Simulation summary

Within GW (G₀W₀@LDA), Cs2HgSe in Fm-3m, #225 is found to have a calculated lowest direct bandgap of 2.799 eV.
Within WC, WMoS3Se in P3m1, #156 (-1.5% biaxial strain in the (0001) plane) is found to have a calculated lowest direct bandgap of 1.432 eV.
LiSbS2 in R-3m, #166 was studied in HSE06@PBE, where its calculated lowest direct bandgap equals 1.455 eV.
Within DFT-PBE, zircon-type ScPO4 (+1% biaxial strain in the (001) plane) is found to have a calculated lowest direct bandgap of 4.635 eV.
scheelite-type HfSiO4 was studied in DFT (LDA), where its calculated lowest direct bandgap equals 5.100 eV.
Within PBE+D2, Se in P3121, #152 (at 1.5 GPa) is found to have a calculated lowest direct bandgap of 0.303 eV. As measured, Se (P3221) at ambient pressure has a smallest direct gap of 1.95 eV (at an unstated temperature).
Ca2BiTaO6 in P21/c, #14 was studied in PBE0, where its calculated lowest direct bandgap equals 1.605 eV.
ScGa3N4 in P-6m2, #187 was studied in HSEsol, where its calculated lowest direct bandgap equals 1.974 eV.
Within PBE+D3, Cd6S2SeTe3 in Cm, #8 (-1% biaxial strain in the (001) plane) is found to have a calculated lowest direct bandgap of 0.588 eV.
Within DFT-HSE06, Be2AsI in P3m1, #156 is found to have a calculated lowest direct bandgap of 2.871 eV.
Al3P2Sb in P3m1, #156 was studied in DFT-PBEsol (remark: doubtful: the gap is so narrow that the bands may be crossed or inverted), where its calculated lowest direct bandgap equals 0.697 eV.
Within r2SCAN+rVV10, TiHfS4 in P-3m1, #164 is found to have a calculated lowest direct bandgap of 0.567 eV.